Calculated properties

| crystal | space group | case | observed | method | remark | result |
|---|---|---|---|---|---|---|
| rhombohedral RbAlSbH(11-20) slab | R3m | 17.5 Å thick film | - | HSE06 hybrid DFT | - | electron affinity (EA) 2.15 eV |
| tetragonal CdZn2SSe2 | I-4m2 | - | - | Stillinger-Weber (force field) | - | bulk modulus 71 GPa |
| hexagonal Sr3FeN3 | P63/m | - | - | r2SCAN meta-GGA | - | mean density of states in a window of roughly ±0.4 eV centred on EF 0.212 states/eV per atom; highest spin magnetic moment among all atomic sites 1.784 μB |
| monoclinic CoPt4 | C2/m | Ag_Pt center, substitution level 1/24 | - | DFT (PBEsol) | - | energy of substitution 0.47 eV |
| MoRu2Co | P-6m2 | (11-20) surface, 8.1 Å film | - | WC | doubtful: it includes the strain energy of another functional's geometry | specific surface energy 3.03 J m⁻² |
| hexagonal aluminum monoselenide | P63mc | Br_Se center (site 4 of 4), substitution level 1/24 | - | DFT-LDA | doubtful | total spin moment ms of the cell 0.335 μB; highest spin magnetic moment among all atomic sites 0.064 μB |
| trigonal Y2CI2 | P-3m1 | freestanding sheet, 3-layer slab | - | r²SCAN+D3(BJ) | - | VBM depth below vacuum 5.34 eV |
| SrCd2 | Imma | - | volume 28.46 Å³/atom (diffraction) | DFT (PBEsol) | - | V/N 27.8 Å³ per atom |
| orthorhombic W3Mo5 | Pmm2 | vanadium incorporated on the Mo sublattice (site 3 of 5), substitution level 1/20 | - | SOGGA | - | mean density of states in a window of roughly ±0.4 eV centred on EF 0.556 states/eV per atom |
| rhombohedral Ba2PbNb2O8 | R-3m | - | - | r2SCAN meta-GGA | - | effective mass of electrons 0.85 m_0 |
| K3WS4 | I-43m | (001) surface, 11.4 Å film | - | DFT (PBEsol) | - | computed VBM–CBM gap 0.00 eV |
| trigonal BaSrAg2Sb2 | P-3m1 | As_Sb center, substitution level 1/8 | - | r2SCAN meta-GGA | - | lattice parameter along the a axis 4.792 Å; lattice parameter c 8.951 Å; mean dopant–neighbour distance over the 3 closest atoms 2.677 Å; relative variation of the volume per atom -1.566 % |